Calculated properties

crystal & symmetry & system & method & remark & mean atomic volume [Å³ per atom] & observed \\
\hline
defect chalcopyrite CdAl$_{2}$Te$_{4}$ & - & -1.5% (001) biaxial strain & DFT (LDA) & - & 30.1 & - \\
Si$_{3}$C$_{2}$Sn & P3m1 & -2.4% (0001) biaxial strain & DFT-PBE & - & 15.4 & - \\
NbMo$_{3}$S$_{8}$ & Pmm2 & uniaxial strain ε = +4.5% along [001] & GFN1-xTB (tight binding) & doubtful: it relaxed to a cell whose proportions differ from the given one's by over 8% & 17.8 & - \\
MgCu4Sn & F-43m & at 4 GPa & PET-MAD-S 1.6 (machine-learned potential) & - & 13.7 & - \\
CdHg$_{3}$S$_{2}$Te$_{2}$ & Cmm2 & - & DFT-PBEsol & - & 29.7 & - \\
GeSn3Si2N8 & C2 & - & SevenNet-l3i5 (machine-learned potential) & - & 12.9 & - \\
Nb$_{3}$PtSi$_{4}$ & Pm & - & MACE-MPA-0 (machine-learned potential) & - & 15.2 & - \\
Zr$_{6}$FeTe$_{2}$ & P$\bar{6}$2m & uniaxial strain ε = -1.5% along [1$\bar{1}$00] & PET-OMat-S (machine-learned potential) & - & 21.2 & - \\
Cd$_{4}$S$_{2}$SeTe & Cm & uniaxial strain ε = -1.5% along [010] & Stillinger-Weber (force field) & - & 27.5 & - \\
Tl$_{2}$Ga$_{2}$SeTe$_{3}$ & Fmm2 & -1% (100) biaxial strain & DFT-PBEsol & - & 28.0 & - \\
VWC$_{2}$ & R$\bar{3}$m & - & DFT-PBEsol & - & 9.5 & - \\
Sc$_{3}$YAl$_{2}$N$_{6}$ & Cm & - & DFT-PBEsol & - & 13.0 & - \\
HfZr$_{2}$NbO$_{8}$ & P$\bar{4}$m2 & - & PET-OMat-S (machine-learned potential) & - & 11.3 & - \\
InGaAl2Sb4 & Pm & - & DFT-PBE & - & 31.6 & - \\
simple cubic As & - & - & DFT-PBEsol & - & 19.5 & As (R-3m): volume 21.33 Å³/atom (78 K, diffraction) \\
Ga3AlO6 & Cm & +3.6% uniaxial strain along [100] & GFN1-xTB (tight binding) & - & 11.2 & - \\